{"formula": "ZrZn", "sg": "P4/mmm", "xc": "r2SCAN", "V/N [A^3/atom]": 18.4, "experiment": "ZrZn (Pm-3m): volume = 18.56 Å³/atom (diffraction)"}
{"formula": "TiMo2RuN2", "sg": "Imm2", "xc": "r2SCAN", "V/N [A^3/atom]": 11.7}
{"formula": "baddeleyite-type lutetium oxide fluoride", "xc": "PET-OMat-S (machine-learned potential)", "V/N [A^3/atom]": 13.3}
{"formula": "CaBe5P4", "sg": "P-3m1", "xc": "r2SCAN", "V/N [A^3/atom]": 14.1}
{"formula": "α-cristobalite silicon(IV) oxide", "xc": "r2SCAN", "V/N [A^3/atom]": 14.3, "experiment": "volume = 14.27 Å³/atom (296 K, diffraction)"}
{"formula": "ordered K2Te0.5Se0.5", "sg": "P4/mmm", "xc": "r²SCAN+rVV10", "V/N [A^3/atom]": 40.8}
{"formula": "BaSr2Tl4O9", "sg": "R32", "xc": "MACE-MPA-0+D3(BJ) (machine-learned potential)", "V/N [A^3/atom]": 16.5}
{"formula": "Ti2MoC2Si", "sg": "P63mc", "xc": "r2SCAN", "V/N [A^3/atom]": 11.8}
{"formula": "Mg2ScWS6", "sg": "R3", "xc": "r²SCAN+D3(BJ)-ATM", "V/N [A^3/atom]": 19.5}
{"formula": "La2Pd3NiAl2", "sg": "P3m1", "xc": "r2SCAN", "V/N [A^3/atom]": 20.3}
{"formula": "tetragonal zircon bismuth vanadium tetraoxide", "case": "+2.25% isotropic strain within the (001) plane", "xc": "PET-OMAD-S (machine-learned potential)", "V/N [A^3/atom]": 14.7, "experiment": "unstrained BiVO4 (I41/amd): volume = 14.63 Å³/atom (diffraction)"}
{"formula": "Ti8Mo2NiPt", "sg": "I4/mmm", "case": "-0.75% isotropic strain within the (100) plane", "xc": "HSE06", "V/N [A^3/atom]": 15.5}